Crystal & Space group & Case & Functional & Mean atomic volume [A^3/atom] & lab value \\
\hline
Sb$_{2}$Te$_{3}$ & Pnma & +1.2% uniaxial strain parallel to [001] & PBE+D3(BJ) & 31.7 & unstrained Sb2Te3 (R-3m): volume = 31.97 Å³/atom (302 K, diffraction) \\
InBN$_{2}$ & P3m1 & - & SevenNet-0 (machine-learned potential) & 10.8 & - \\
Sn$_{2}$HgSeTe$_{2}$ & P$\bar{3}$m1 & biaxial ε$_{∥}$ = -0.5%, (0001) plane & DFT (PBE) & 29.7 & - \\
In3AsSb2 & Imm2 & -1.5% uniaxial strain along [100] & DFT (PBE) & 33.9 & - \\
CoCuAl$_{2}$ & Cmmm & - & DFT-LDA & 13.6 & - \\
IrCo$_{2}$Al & Immm & -0.5% uniaxial strain parallel to [100] & MACE-MPA-0 (machine-learned potential) & 12.5 & - \\
Ag & - & - & MACE-MPA-0 (machine-learned potential) & 18.0 & volume = 17.06 Å³/atom (diffraction) \\
PbCdS$_{2}$ & I4/mcm & - & PET-OMat-S (machine-learned potential) & 23.2 & - \\
CdInAlO$_{4}$ & Imma & - & DFT (PBE) & 12.6 & - \\
PrMn$_{4}$Fe$_{3}$O$_{12}$ & Im$\bar{3}$ & - & PBE+U & 10.7 & - \\
TaV2Ga2 & P4/mbm & - & DFT (PBE) & 15.1 & - \\
TaNbS$_{5}$ & I4mm & - & SevenNet-0 (machine-learned potential) & 34.3 & - \\
PtSi & P4/nmm & - & MS2 & 14.2 & PtSi (Pnma): volume = 14.95 Å³/atom (diffraction) \\
Fe$_{6}$CoPt & P4/mmm & biaxial ε$_{∥}$ = -0.5%, (001) plane & EAM (force field) & 11.5 & - \\
TiCu$_{3}$O$_{4}$ & P2/m & at 1.5 GPa & DFT (r2SCAN) & 11.4 & - \\
Sr2HfSnO6 & P4/m & - & SevenNet-l3i5 (machine-learned potential) & 13.9 & - \\
layered α-LiAlO$_{2}$ & - & +1% uniaxial strain parallel to [0001] & PBEsol+D3(BJ) & 8.0 & unstrained LiAlO2 (P41212): volume = 10.43 Å³/atom (345 K, diffraction) \\
Co$_{2}$HfV$_{2}$ & I4/mmm & - & PET-OMat-S (machine-learned potential) & 14.6 & - \\
In & Pm$\bar{3}$m & - & DFT-LDA & 26.6 & In (I4/mmm): volume = 26.02 Å³/atom (diffraction) \\
alpha-Fe & - & - & DFT (PBEsol) & 10.8 & volume = 11.78 Å³/atom (diffraction) \\
Hf$_{2}$Ti$_{6}$CN$_{3}$ & C2/m & -1.5% uniaxial strain parallel to [100] & DFT (PBEsol) & 13.0 & - \\
HfTi$_{2}$V$_{2}$N$_{5}$ & R3m & biaxial ε$_{∥}$ = +0.8%, (0001) plane & SevenNet-l3i5 (machine-learned potential) & 9.7 & - \\
ZrSi$_{2}$N$_{4}$ & P2$_{1}$/m & - & PET-OMAD-S (machine-learned potential) & 12.4 & - \\
cubic AlF$_{3}$ & - & - & DFT (PBEsol) & 11.9 & AlF3 (R-3c): volume = 10.90 Å³/atom (diffraction) \\